First-principles data

Crystal & Space group & System & Method & Remark & Result & measured \\
\hline
VMoN$_2$ & P$\bar{6}$m2 & - & revTPSS & doubtful: it includes the strain energy of another functional's geometry & energy of formation -0.81 eV/atom & - \\
NaCl-type strontium monosulfide & - & - & DFT (LDA) & - & hole mass (harmonic mean over directions) 0.481 m_e & - \\
ordered Zn$_{0.25}$Cd$_{0.25}$Hg$_{0.5}$S & Pm & superlattice period 1 + 1 & PW91 & - & volume 25.1 Å³/atom & - \\
WSTe & - & sheet & DFT-r2SCAN & doubtful & ionization energy 4.47 eV & - \\
Bi$_2$Se$_2$Te & - & sheet, parallel-stacked bilayer, Se on top of Se & LAK & - & electron affinity 4.44 eV & - \\
lithium tetraselenophosphate (Li$_3$PSe$_4$) & I$\bar{4}$2m & - & DFT-PBE & - & mean electron mass 1.08 m_e & - \\
TmFe2SiGe & No. 107 & periodic 1/1 multilayer & PET-OMat-S (machine-learned potential) & - & energy of formation -0.57 eV/atom & - \\
Ga$_3$SbPAs & Pmm2 & superlattice period 1 + 1 & DFT-PBE & - & volume 25.2 Å³/atom & - \\
FeNi$_2$ & P$\bar{6}$m2 & - & DFT-r2SCAN & - & volume 10.9 Å³/atom & - \\
YRhAs & I4$_1$md & - & LAK & doubtful: it includes the strain energy of another functional's geometry & energy of formation -1.14 eV/atom & - \\
Ni$_6$GaGe & P4/mmm & superlattice period 2 + 2 & DFT-PBE & - & volume 11.5 Å³/atom & - \\
ordered Al$_{0.5}$Ga$_{0.5}$P$_{0.75}$As$_{0.25}$ & Amm2 & superlattice period 1 + 1 & DFT-PBE & - & mean distance from Al to its 4 nearest neighbours 2.405 Å & - \\
ordered GaSb$_{0.25}$As$_{0.75}$ & P3m1 & - & DFT-PBEsol & - & volume 24.1 Å³/atom & - \\
FeCoPdNi & Pmmm & - & PET-OMat-S (machine-learned potential) & - & volume 12.3 Å³/atom & - \\
HfZrCN & P3m1 & superlattice period 4 + 4 & DFT-PBEsol & - & density of states within about 0.4 eV of the Fermi level 0.253 states/eV per atom & - \\
ordered Sn$_{0.5}$Si$_{0.25}$Ge$_{0.25}$ & P2/m & superlattice period 1 + 1 & PET-OMAD-S (machine-learned potential) & - & volume 27.6 Å³/atom & - \\
BiSbSe$_2$Te & - & sheet & DFT (LDA) & - & ionization energy 5.70 eV & - \\
CsRbO2 & Pmmm & 2 + 2 superlattice & DFT-PBEsol & - & hole mass (harmonic mean over directions) 2.192 m_e & - \\
paraelectric antimony sulphoiodide & - & - & vdW-DF-cx & - & energy of formation -0.75 eV/atom & SbSI (phase not stated): formation enthalpy -25.4 kcal/mol, or -0.367 eV/atom (vapour pressure measurement) \\
ordered Cd$_{0.5}$Hg$_{0.5}$Se$_{0.25}$S$_{0.25}$Te$_{0.5}$ & Pmm2 & superlattice period 2 + 2 & DFT-PBEsol & - & calculated band gap 0.00 eV & - \\
TiCrNi$_2$Sb$_2$ & R3m & - & DFT-PBEsol & - & density 7.600 g/cm³; mean distance to the nearest neighbour 2.508 Å; lattice constant a 4.152 Å; lattice constant c 20.23 Å; mean distance from Ni to its 8 nearest neighbours 2.539 Å & - \\
SnNi$_3$ & Pmmn & - & DFT-PBEsol & - & density 9.852 g/cm³; mean distance to the nearest neighbour 2.524 Å; lattice constant a 4.209 Å; lattice constant b 5.260 Å; lattice constant c 4.489 Å; mean distance from Sn to its 12 nearest neighbours 2.612 Å & - \\
rock-salt zirconium(III) nitride & Fm$\bar{3}$m & - & DFT-PBEsol & - & volume 11.7 Å³/atom & volume 11.99 Å³/atom (diffraction) \\
TiMoSSe$_2$Te & Pm & superlattice period 1 + 1 & r²SCAN+D3(BJ) & - & volume 21.8 Å³/atom & - \\